When TbTaO4 (C2/c) is measured, the band gap is 4.0 eV (optical transmittance). Calculations on M-type terbium orthotantalate with HISS yield a calculated bandgap energy of 5.8 eV.

Calculations on Fe substituting for Si in CuSiO3 (Pmma) (1 in 6) with rVV10 (remark: not the ground state) yield a cell spin magnetic moment of 4 μB and a largest on-site spin moment of 3.188 μB.

With DFT (r2SCAN), we obtain for HfScZnAl3 (R3m) a volume of 17 Å^3/atom.

With DFT (r2SCAN), we obtain for Ta3Nb3Co7 (R3m) a DOS near E_F (about ±0.4 eV) of 1.141 states/eV per atom.

With WC, we obtain for KRb2Tl3I6 (C2/m) (remark: doubtful: it includes the strain energy of another functional's geometry) a heat of formation of -1.2 eV/atom.

With DFT-PBEsol, we obtain for Ta3Au2 (I4/mmm) a DOS near E_F (about ±0.2 eV) of 0.605 states/eV per atom, a Voigt–Reuss–Hill shear modulus of 77.65 GPa, an E_Hill of 208.1 GPa, an elastic stiffness coefficient c11 of 276.9 GPa, an elastic stiffness coefficient c12 of 208.6 GPa and an elastic stiffness coefficient c13 of 165.5 GPa.

Calculations on Cd(Mg) (q = 0) (site 1 of 3) in Mg6CdZnS8 (P4/mmm) (relative to the pure elements, supercell of 32 atoms) with hybrid DFT (HSE06) (remark: doubtful: it includes the strain energy of another functional's geometry) yield a formation enthalpy of 2.0 eV.

Calculations on a neutral Se-on-Te antisite (site 5 of 6) in MgZn7Se2Te6 (P1) (32-atom cell, from the pure elements) with DFT (r2SCAN) yield a formation enthalpy of -0.7 eV.

Calculations on Ge(O) (next to 4 La) in lanthanum zirconium oxide pyrochlore (1 in every 28 substituted) with MACE-MPA-0 (machine-learned potential) yield a substitution energy E_sub of 10.3 eV.

Calculations on As substituting for P (site 2 of 4) in SrP3 (C2/m) (1 in 24) with hybrid DFT (HSE06) yield a substitution energy E_sub of 0.2 eV.

Calculations on Sr5N2S2 (C2/m) with PET-OMat-S+D3(BJ) (machine-learned potential) yield a volume of 25 Å^3/atom.

Calculations on a (1 0 0)-oriented surface of Ta2CoSi2 (C2/m) (d_slab = 8.4 Å) with DFT (r2SCAN) yield a surface energy of 2.7 J/m².

With MS-PBEl, we obtain for a neutral Hf-on-Cr antisite in HfTiCr4 (F-43m) (24-atom cell, from the pure elements) a formation enthalpy of 1.4 eV.

Calculations on a (0 1 0)-oriented surface of Mg2Rh3In (Cmmm) (d_slab = 13.2 Å) with hybrid DFT (HSE06) yield a DOS near E_F (about ±0.2 eV) of 0.387 states/eV per atom.

Calculations on Mn3Ni2 (P4/mmm) with PET-OMat-S (machine-learned potential) yield a heat of formation of 0.0 eV/atom.

With PBEsol+SOC, we obtain for TiMn2Ga5 (I4/mmm) a DOS near E_F (about ±0.2 eV) of 0.422 states/eV per atom, a largest on-site spin moment of 2.324 μB and a largest magnitude of the atomic orbital moment μ_L of 0.018 μB.

Calculations on Cd(Pd) in Pd3In (Pm-3m) (1 in every 24 substituted) with optB88-vdW (remark: doubtful: it includes the strain energy of another functional's geometry) yield a substitution energy E_sub of -0.4 eV.

With DFT-PBEsol, we obtain for a (11-20)-oriented surface of BaSrSbI (R3m) (d_slab = 4.9 Å) an E_vac − E_CBM of 2.3 eV.

With DFT (LDA), we obtain for Sr(Ba) in BaTeS3 (Pnma) (1 in every 8 substituted) (remark: doubtful: it includes the strain energy of another functional's geometry) a substitution energy E_sub of 0.4 eV.

Calculations on Cu(Fe) (site 2 of 5) in Fe7CoB4 (Amm2) (1 in every 21 substituted) with DFT (r2SCAN) yield a DOS near E_F (about ±0.4 eV) of 0.473 states/eV per atom, a spin polarization near the Fermi level of -46.59 %, a cell spin magnetic moment of 50.16 μB and a largest on-site spin moment of 2.651 μB.

Calculations on the (11-20) surface of CsIrS2 (P63/mmc) (5.6 Å film) with DFT (r2SCAN) yield a work function of 3.0 eV.

With HSE06+D3(BJ), we obtain for a sheet of TaSn2Se6 (C2/m) (2 layers) a work function of 5.3 eV.

With DFT-PBEsol, we obtain for F substituting for O (4-fold site) in KLaTi2O6 (C2/m) (1 in 18) a calculated largest gap near E_F of 3.480 eV and a calculated E_LUMO − E_HOMO of 0.084 eV.

Calculations on a (0 1 0)-oriented surface of Pd3Au4Cu (C2/m) (d_slab = 10.0 Å) with vdW-DF3-opt1 yield a calculated bandgap energy of 0.0 eV.